DFT results

| crystal | symmetry | case | functional | remark | result | measured |
|---|---|---|---|---|---|---|
| Tl$_{2}$SrSe$_{2}$ | R-3m | - | r2SCAN | - | magnetic moment per atom 0.00 Bohr magnetons per atom | - |
| HgGeN$_{2}$ (100) surface | Pna2$_{1}$ | - | r2SCAN | - | surface energy 1.13 J/m² | - |
| CuIn3Sb2Te2 | P-4m2 | (001) surface | r2SCAN | - | ionization energy 5.42 eV | - |
| stannite-type CuZn$_{2}$GaSe$_{4}$ | - | gap: HSE06, wavelength: 589, thickness: 500 | r2SCAN with independent particles and HSE06's gap | - | spread of the absorption onset energy E$_{onset}$ between polarisations 0.07 eV; abs. coeff. (589 nm) 3.42 per μm; theoretical maximum solar cell efficiency for a film 500 nm thick 24.3 %; IPA optical dielectric constant 6.86 | - |
| HfZr$_{2}$O | C2/c | - | r2SCAN | - | theoretical density 8.84 g/cm³; E$_{hull}$ (compound itself excluded from the hull) 6 meV/atom; E$_{coh}$ per atom 6.64 eV per atom; electronic density of states at the Fermi level N(E$_{F}$) 0.30 per eV per atom | - |
| ZrMoGe | Pnma | - | r2SCAN | - | theoretical density 8.23 g/cm³; E$_{hull}$ (compound itself excluded from the hull) -31 meV/atom; E$_{coh}$ per atom 5.72 eV per atom; electronic density of states at the Fermi level N(E$_{F}$) 0.40 per eV per atom | - |
| Y$_{4}$NiS$_{3}$ (01-15) surface | R-3m | non-spin-polarized | LDA | - | E$_{vac}$ − E$_{F}$ 3.10 eV | - |
| Zn2SnSiAs4 | I-4 | - | r2SCAN | - | theoretical density 5.14 g/cm³; E$_{hull}$ (compound itself excluded from the hull) 7 meV/atom; E$_{coh}$ per atom 3.06 eV per atom | - |
| Cu$_{2}$CdSnTe$_{2}$Se$_{2}$ | C2 | - | r2SCAN+rVV10 | - | theoretical density 5.96 g/cm³; E$_{hull}$ (compound itself excluded from the hull) 24 meV/atom; E$_{coh}$ per atom 3.26 eV per atom | - |
| Pb2MgO3 | Pnma | - | HSE06 | - | theoretical E$_{gap}$ 2.68 eV | - |
| IrSb | P63/mmc | (10-10) surface | PBEsol | - | E$_{vac}$ − E$_{F}$ 4.78 eV | - |
| ScCo | Pm-3m | - | r2SCAN | - | average volume per atom 15.4 A^3/atom | volume = 15.55 Å³/atom (diffraction) |
| Sr3Au4Si4 | Immm | - | the Boltzmann equation for a metal (r2SCAN, scaled by Ziman's formula, with PBEsol's spin-orbit correction) | - | Ziman resistivity ρ$_{e}$-ph at T = 77 K (r²SCAN plus SOC correction, if any) 8.47 micro-ohm cm | - |
| Nb2MnB2 | P4/mbm | - | r2SCAN | - | theoretical E$_{gap}$ 0.00 eV | - |
| HfIrGe (101) surface | Pnma | - | r2SCAN | - | E$_{vac}$ − E$_{F}$ 3.98 eV | - |
| monazite-type calcium selenate | - | - | r2SCAN | - | magnetic moment per atom 0.00 Bohr magnetons per atom | - |
| α-sodium vanadium trioxide | C2/c | - | BSE on r2SCAN | - | X-ray linear dichroism (XLD) at the oxygen K edge 4.67 Mb; energy of the first O K-edge peak below the conduction band minimum (BSE) 3.3 eV | - |
| ordered Mg$_{0.5}$Cd$_{0.5}$O | Pna2$_{1}$ | - | HSE06 | - | magnetic moment per atom 0.00 Bohr magnetons per atom | - |
| ordered CuIn$_{0.5}$Al$_{0.5}$Te$_{2}$ | I-4 | - | r2SCAN+rVV10 | - | average volume per atom 28.4 A^3/atom | - |
| CdGaSbS | R3m | - | AMSET without the carriers' screening of phonons (r2SCAN's bands fitted to HSE06's, with spin-orbit coupling) | - | μ$_{p}$ at 300 K from AMSET 472 cm²/(V s); p-type PF_max (AMSET, 300 K) 7.1 μW/(cm K²); Seebeck coefficient calculated with AMSET at 300 K and a hole concentration of 10¹⁹ cm⁻³ 153 μV/K; maximum p-type thermoelectric figure of merit at 300 K (assumed κ$_{L}$) 0.19; hole mobility μ$_{h}$ at 300 K along the second-highest-mobility axis (AMSET) 690 cm²/(V s); Fröhlich scattering rate for holes in the pristine material at 300 K 19.0 per ps | - |
| MgWIr$_{2}$ | Fm-3m | - | r2SCAN | - | compression modulus 244 GPa | - |
| BiU2ON | I-4m2 | - | r2SCAN | - | enthalpy of formation -1.93 eV per atom | - |
| elpasolite Rb2KGaF6 | Fm-3m | - | r2SCAN | - | average volume per atom 17.0 A^3/atom | - |
| ZnBeSi$_{2}$N$_{4}$ | I-4 | temperature: 300, grain: 1 | Boltzmann equation in the hybrid HSE06 | - | HSE06-BTE ⟨κ$_{l}$⟩ at 300 K 53.69 W/(m·K); min. principal κ$_{L}$ (300 K, BTE, HSE06) 49.44 W/(m·K); max/min LTC anisotropy at 300 K (DFT-HSE06 + BTE) 1.26; phonon ⟨Γ/ω⟩ at 300 K (HSE06, BTE) 0.35 %; coherence (tunnelling) conductivity normalised to total κ$_{L}$ at 300 K (HSE06 + BTE) 0.22 %; HSE06 mean phonon thermal conductivity κ$_{ph}$ from the Boltzmann transport equation at 300 K and 1 nm grain size 1.50 W/(m·K) | - |
| Tb$_{3}$Co$_{2}$Ge$_{7}$ | Cmmm | - | r2SCAN, from the optical spectrum | - | intraband plasma frequency 3.91 eV | - |
| SrRhBi | Pnma | - | Meep, on r2SCAN+rVV10 | - | wire grid polarizer contrast ratio at 365 nm 21.5 dB; pass-axis transmittance of the wire grid at 365 nm 67 % | - |
| ZrTiCo | Imma | - | r2SCAN | - | average interband ε$_{2}$ from 800 to 2500 nm 46.1; average C$_{abs}$/V of a small sphere in water (λ = 700–1350 nm) 3.58 μm² per μm³; average C$_{abs}$/V of a small sphere in water (λ = 400–700 nm) 11.2 μm² per μm³ | - |
| β-NaFeO2-type lithium indium disulfide | - | - | G0W0@r2SCAN, with spin-orbit coupling where it matters, at 300 K | - | DOS mass of holes m$_{dh}$ from G0W0 quasiparticle bands 1.68 m₀ | - |
| TaCoCa₂O₆ | P2₁/m | - | r2SCAN+U | without scattering by spins | a-axis lattice thermal conductivity κ$_{lat}$ at 300 K (r2SCAN+U, phonon BTE) 3.78 W/(m·K); b-axis κ$_{L}$ at 300 K from the phonon BTE with r2SCAN+U 4.63 W/(m·K); phonon thermal conductivity in the c direction at 300 K from the BTE with r2SCAN+U force constants 3.57 W/(m·K); maximum directional κ$_{L}$ at 300 K from the r2SCAN+U phonon Boltzmann transport equation 4.63 W/(m·K); directionally averaged isotopically pure lattice thermal conductivity κ$_{lat}$ at 300 K from the Boltzmann transport equation with r²SCAN+U 4.00 W/(m·K) | - |
| Mn3FeAl4 | P4/mmm | - | r2SCAN | - | average volume per atom 13.6 A^3/atom | - |
| Rb$_{2}$PtO$_{2}$ (112) surface | Immm | - | r2SCAN | - | surface energy 0.58 J/m² | - |
| CuMg$_{30}$MnO$_{32}$ | P4/mmm | - | r2SCAN+U | - | enthalpy of formation -2.94 eV per atom | - |